Simulation summary

Nb<sub>2</sub>TaCr<sub>3</sub>C<sub>6</sub> (P-6) was studied in r2SCAN, where its theoretical band gap equals 0.00 eV.
Within r2SCAN, ordered BaZr<sub>0.5</sub>Ti<sub>0.5</sub>O<sub>3</sub> (Fm-3m) (started as Fm-3m) (remark: doubtful: it includes the strain energy of another functional's geometry) is found to have a formation energy of -3.48 eV per atom.
Within MACE-MPA-0 (machine-learned potential), ordered KCl<sub>0.75</sub>Br<sub>0.25</sub> (Pmmm) is found to have a lowest optical phonon at the zone centre (negative if imaginary) of 31.11 cm⁻¹.
σ-Ni<sub>2</sub>P<sub>2</sub>O<sub>7</sub> (-2% biaxial strain in the (001) plane) was studied in PBEsol (remark: not the ground state), where its lattice constant a equals 4.361 Å, its lattice constant b equals 9.624 Å, its lattice constant c equals 5.292 Å, its density equals 4.391 g/cm³, its mean distance to the nearest neighbour equals 1.614 Å and its shortest distance from O to its first shell of neighbours equals 1.530 Å. In experiments on Ni2P2O7 (P21/c), a = 4.475, c = 5.212 Å (diffraction, on the paper's own axes). In experiments on unstrained Ni2P2O7 (β, C2/m), the density is 4.1698 g/cm³ (single crystal, 853 K, X-ray density, high-temperature Weissenberg X-ray).
BiSbS<sub>3</sub> (C2) was studied in LDA (remark: doubtful: it relaxed to a cell whose proportions differ from the given one's by over 8%), where its formation energy equals -0.38 eV per atom.
Al<sub>2</sub>Ni<sub>9</sub>Ge (P-3m1) was studied in r2SCAN, where its net magnetic moment equals 0.18 μB per atom.
Co<sub>2</sub>TaCu (P4/mmm) was studied in SevenNet-0 (machine-learned potential) (remark: without LO-TO splitting), where its highest zone-center phonon frequency equals 223 cm⁻¹.
Within PBE+D3, fluorite MgF<sub>2</sub> is found to have a lowest optical phonon at the zone centre (negative if imaginary) of 244.4 cm⁻¹, a mean electronic relative permittivity of 2.096, a long-wavelength refractive index (mean over directions) of 1.448 and a birefringence (extraordinary less ordinary index) of 0.000. As measured, MgF2 (P42/mnm) has a size of the birefringence of 0.012 (single crystal, at 589.3 nm). As measured, MgF2 (rutile, P42/mnm) has an electronic permittivity of 1.9. As measured, MgF2 (tetragonal, P42/mnm) has a refractive index of 1.38 (anisotropic).
Within PBEsol, ordered HgZnAsBr<sub>0.5</sub>Cl<sub>0.5</sub> (P3m1) is found to have a density of 6.302 g/cm³, a mean distance to the nearest neighbour of 2.502 Å, a lattice constant a of 4.156 Å, a lattice constant c of 14.04 Å and a mean distance from the As site to its 4 nearest neighbours of 2.437 Å.
Within PBEsol, TiKOSe (Pmm2) (+0.75% biaxial strain in the (100) plane) is found to have a net magnetic moment of 0.25 μB per atom.
NiCoSi<sub>4</sub> (R-3m) (+1.5% uniaxial strain along [0001], other dimensions held) was studied in GFN1-xTB (tight binding), where its energy relative to the unstrained cell equals 1.829 meV/atom and its uniaxial stress, positive in tension equals 2.462 GPa.
NbAlO<sub>4</sub> (Imm2) (+3% biaxial strain in the (001) plane) was studied in PBE (remark: doubtful), where its hole mass (harmonic mean over directions) equals 3.288 m_e.